First-principles data

Task: estimate the PBE result for Nb2Ta3Hf2C7 (I4mm) (ε_biax = +2% in the (001) plane).
Answer: density of states N(E) averaged over approximately E_F ± 0.4 eV 0.308 states/eV per atom

Q: What does r²SCAN give for BaNbO3 (P63/mmc)?
A: The density of states N(E) averaged over approximately E_F ± 0.4 eV is 0.150 states/eV per atom.

Task: estimate the rev-vdW-DF2 result for Mo3TaS8 (Imm2) (ε_biax = -1.5% in the (010) plane).
Answer: density of states N(E) averaged over approximately E_F ± 0.4 eV 0.287 states/eV per atom, total energy per atom referenced to zero strain 7.314 meV atom⁻¹ and ⟨σ_∥⟩ (tension positive) -4.182 GPa

Q: What does PBE give for Ni8FePt7 (Fmmm)?
A: The density of states N(E) averaged over approximately E_F ± 0.4 eV is 1.304 states/eV per atom, the spin polarization near E_F is -41.77 % and the maximum site-projected spin moment is 3.078 Bohr magnetons.

Task: estimate the GFN1-xTB (tight binding) result for GeSi7C7Sn (P3m1).
Answer: density of states N(E) averaged over approximately E_F ± 0.4 eV 0.052 states/eV per atom

When unstrained Fe (γ (fcc), Fm-3m) is measured, the ordered moment is 0.7 μB (for Fe, approximate, metastable γ-Fe at low temperature).
Q: What does vdW-DF-C09 give for Fe (iron) (I4/mmm) (ε_biax = +1% in the (001) plane)?
A: The density of states N(E) averaged over approximately E_F ± 0.4 eV is 1.361 states/eV per atom and the maximum site-projected spin moment is 1.438 Bohr magnetons.

Task: estimate the r²SCAN result for NbW3S8 (P-6m2) (-1% uniaxial strain along [0001]).
Answer: density of states N(E) averaged over approximately E_F ± 0.4 eV 0.181 states/eV per atom

Q: What does r²SCAN give for Cu3YBa2O8 (P4/mmm) (under 2 GPa)?
A: The density of states N(E) averaged over approximately E_F ± 0.4 eV is 0.439 states/eV per atom.

Q: What does LAK give for Co2CuO2S2 (Imma) (+1% strain applied along the [001] axis) (remark: doubtful)?
A: The density of states N(E) averaged over approximately E_F ± 0.4 eV is 0.428 states/eV per atom.

Q: What does PBE+D3(BJ) give for Sn4SSe5Te2 (P3m1) (ε_biax = +3% in the (0001) plane)?
A: The density of states N(E) averaged over approximately E_F ± 0.4 eV is 0.306 states/eV per atom and the ⟨σ_∥⟩ (tension positive) is 1.988 GPa.

Task: estimate the PW91+SOC result for Nb3Ta3Ti2C4 (P3m1) (-1.5% strain applied along the [0001] axis) (remark: doubtful).
Answer: density of states N(E) averaged over approximately E_F ± 0.4 eV 0.580 states/eV per atom

Task: estimate the r²SCAN result for InS (indium monosulfide) (Fm-3m) (at the lattice parameters of GdS).
Answer: density of states N(E) averaged over approximately E_F ± 0.4 eV 0.403 states/eV per atom

Task: estimate the LDA result for Co12W2TaTi (Amm2) (ε_biax = +0.75% in the (001) plane).
Answer: density of states N(E) averaged over approximately E_F ± 0.4 eV 0.989 states/eV per atom

Q: What does r²SCAN give for Al12W (Im-3)?
A: The density of states N(E) averaged over approximately E_F ± 0.4 eV is 0.302 states/eV per atom.

Q: What does PBE give for NbTaC2 (C2/m)?
A: The density of states N(E) averaged over approximately E_F ± 0.4 eV is 0.340 states/eV per atom.

Q: What does PBEsol give for Al8Cu2Ni5Ir (Cmmm) ((001) in-plane biaxial strain of +2%, no out-of-plane cell relaxation)?
A: The density of states N(E) averaged over approximately E_F ± 0.4 eV is 0.371 states/eV per atom, the total energy per atom referenced to zero strain is 11.67 meV atom⁻¹ and the ⟨σ_∥⟩ (tension positive) is 7.253 GPa.

Task: estimate the LDA result for W2Ta2ZrHf (Pmma) (remark: doubtful).
Answer: density of states N(E) averaged over approximately E_F ± 0.4 eV 0.870 states/eV per atom

Q: What does rev-vdW-DF2 give for MoReS4 (P-3m1) (at 1 GPa)?
A: The density of states N(E) averaged over approximately E_F ± 0.4 eV is 0.443 states/eV per atom.

Task: estimate the PBEsol result for FeCu6GeS8 (F-43m) (under 20 GPa).
Answer: density of states N(E) averaged over approximately E_F ± 0.4 eV 0.488 states/eV per atom and spin polarization near E_F 1.56 %

Task: estimate the r²SCAN result for Ti5Ge3 (P63/mcm) (-2% strain applied along the [1-100] axis).
Answer: density of states N(E) averaged over approximately E_F ± 0.4 eV 0.647 states/eV per atom

Q: What does RPBE give for Ti2HfN3 (C2/m) (C2/m-ordered)?
A: The density of states N(E) averaged over approximately E_F ± 0.4 eV is 0.430 states/eV per atom and the E − E(Immm ordering) is 1.140 meV atom⁻¹.

Task: estimate the PBEsol result for CoPt2CrO4 (P-1).
Answer: density of states N(E) averaged over approximately E_F ± 0.4 eV 0.261 states/eV per atom and maximum site-projected spin moment 2.163 Bohr magnetons

Task: estimate the AM05 result for AgCu2Ti3 (Pmmn).
Answer: density of states N(E) averaged over approximately E_F ± 0.4 eV 0.568 states/eV per atom

Measurements on unstrained FeI2 (P-3m1) find an ordered moment of 3.7 μB (for Fe).
Q: What does r2SCAN+rVV10 give for FeI2 (iron(II) iodide) (P-3m1) (-1% strain applied along the [11-20] axis)?
A: The density of states N(E) averaged over approximately E_F ± 0.4 eV is 0.750 states/eV per atom, the maximum site-projected spin moment is 3.503 Bohr magnetons, the total energy per atom referenced to zero strain is 0.581 meV atom⁻¹ and the uniaxial stress σ (positive in tension) is -0.587 GPa.